Simulation summary

Lu2Zr2O7 in C2/m, #12 by DFT-HSE06 => theoretical band gap 5.82 eV
RaIrGa4 in Pmma, #51, (102) face by DFT-r2SCAN (remark: perhaps lowered by a distortion) => surface energy 0.79 J/m2
Co5O8 in P-3m1, #164 by r²SCAN+U+rVV10 => energy of formation -1.03 eV/atom
Ba3CaMgSi2N6 in Cc, #9 by r²SCAN+U ΔSCF, scaled to measurement => estimated energy of Ce³⁺'s lowest 4f-5d absorption 1.59 eV
Sr4La2Fe2Ga2O13 in Cmmm, #65 by r²SCAN+U => volume 13.4 Å³/atom
Ti2Ru4AlSi in P4/mmm, #123, (112) face by DFT-r2SCAN => work function 4.52 eV
ZrGe in Fm-3m by DFT-PBEsol => volume 19.8 Å³/atom
RhSF in P42/mmc, #131 by DFT-r2SCAN => net moment 0.00 μB/atom
OsSiTe in P21/c by r²SCANh => net moment 0.00 μB/atom
Ag2BiIClF3 in P-1, (001) surface by DFT-r2SCAN => ionization energy 6.06 eV
Na2Mo3Te4 in P-1, #2, neutral tellurium monovacancy by DFT-r2SCAN => change of the net moment by a vacancy 0.00 μB
LiSiO(OH)3 in Pc, (11-1) surface by r²SCAN+D4 (remark: perhaps lowered by a distortion) => surface energy 0.54 J/m2
FeZr4Ru3Te4 in P-43m, #215 by DFT-HSE06 => theoretical least direct gap 2.08 eV, theoretical band gap with spin-orbit coupling 1.68 eV
ordered Sn0.1Ge0.9 in P21, #4 by the study of doping limits (r²SCAN+rVV10, against HSE06's band edges) => p-type doping limit above the valence-band top -1.60 eV, n-type doping limit below the conduction-band bottom -0.58 eV
TiSi2O6 in P-1, #2, (001) face by DFT-r2SCAN => surface energy 0.03 J/m2
NaMgZnBeScSe5 in R3m by DFT-r2SCAN => density 4.14 g/cm³, energy above competing phases 59 meV/atom, cohesive energy 3.80 eV/atom
V7(BO3)8 in R-3, #148 by r²SCAN+U => bulk modulus 155 GPa
GdAg4Ir3(SO4)8 in C2/m, #12 by HSEsol => theoretical band gap 3.48 eV
Nb11VB23H in P1, element: H by r²SCAN, harmonic => lowest optical phonon at Γ (negative if imaginary) by r2SCAN 129 cm⁻¹, highest phonon at Γ without the LO shift by r2SCAN 1460 cm⁻¹, lowest phonon among the waves that double the cell (negative if imaginary) by r2SCAN 70 cm⁻¹, most imaginary phonon (negative, or 0 if there is none) by r2SCAN 0 cm⁻¹, top of the phonon spectrum by r2SCAN 1461 cm⁻¹, mean phonon frequency by r2SCAN 495 cm⁻¹
Ca2CO4 in Pnma, #62 by DFT-r2SCAN => volume 10.4 Å³/atom; vs experiment: volume = 9.22 Å³/atom (diffraction)
Fe5ZnB2 in I4/mcm, #140 by DFT-r2SCAN => largest atomic moment 2.49 μB, magnetisation 1.68 T, size of the spin polarisation at Fermi level 6 %, lead of parallel spins over the best other order 107 meV per magnetic atom
AgInHfS4 in Imma, #74 by r²SCAN+rVV10 => net moment 0.00 μB/atom
SrZn4 in I4/mmm, #139, (103) face by DFT-r2SCAN => surface energy 0.83 J/m2
Hf12Re5Os4Ag5 in Cmmm, #65, (100) face, slab: large by the study of adsorption in BEEF-vdW (on RPBE's structures) => spread of the adsorption energy of CO over BEEF-vdW's ensemble 0.20 eV
ordered In0.5Al0.5F2 in Cc, #9 by DD-r²SCANH with spin-orbit coupling => excess of the least direct gap over the band gap by DD-r2SCANH 0.55 eV
CaLuGaO4 in Pnma by DFT-HSE06 => theoretical least direct gap 5.17 eV, density 6.04 g/cm³, energy above competing phases -10 meV/atom
DyBO3 in R-3c by DFT-r2SCAN => shear modulus 61 GPa, Young's modulus 161 GPa
CuIrO2 in P63/mmc by r²SCAN+U => net moment 0.00 μB/atom
PtZn2Ga in P63/mmc, #194 by r²SCAN+rVV10 => volume 15.4 Å³/atom
AuGaO2 in R-3m, #166 by HSEsol => energy of formation -1.27 eV/atom
Be2SiC2 in P63cm, #185, (10-10) face by DFT-r2SCAN => surface energy 2.52 J/m2
In3GaO6 in R-3 by DFT-r2SCAN => net moment 0.00 μB/atom